Computed values

At the HSE06 hybrid DFT level, a Mn substitutional on Fe in Ba₂FeTaO₆ in Fm3̄m (on 1 of 4 sublattice sites) (remark: not the ground state; doubtful: it includes the strain energy of another functional's geometry) shows a ΔE_sub of 0.4 eV.
At the r2SCAN+SOC level, a neutral In vacancy in SrCaPd4In2 in P-6m2 (32-atom cell, from the pure elements) (remark: doubtful: it includes the strain energy of another functional's geometry) shows an E_f of 2.4 eV.
At the DFT (PBEsol) level, the (100) facet of BaNiSi in P4/nmm (film 6.0 angstroms in thickness) shows an electron work function of 2.6 eV.
At the PBEsol+U level, GeCu2O4 in C2/c shows a maximum local spin moment of 0.667 μB. When GeCu2O4 (I41/amd) is measured, the ordered moment is 0.89 μB (for Cu, 2 K, neutron powder diffraction).